We ran PBE on α-germanium nitride (-1% uniaxial strain along [0001]) (remark: doubtful) and found that its hole mass (harmonic mean over directions) is 1.364 m_e.
When CuSe2 (space group Pnnm) (-1.6% biaxial strain in the (001) plane) is calculated with PBEsol, the computed band gap is 0.0 eV. Experiment gives unstrained CuSe2 (Pa-3) a band gap of 0 eV (a metal, no gap).
We ran rSCAN on Li2MnTa3O8 (space group R3m, #160) and found that its net magnetic moment is 0.3 μB/atom.
When GaAlNAs (space group Pmm2, #25) (+0.75% uniaxial strain along [100]) is calculated with LDA (remark: doubtful), the density of states within about 0.2 eV of the Fermi level is 0.156 states/eV per atom.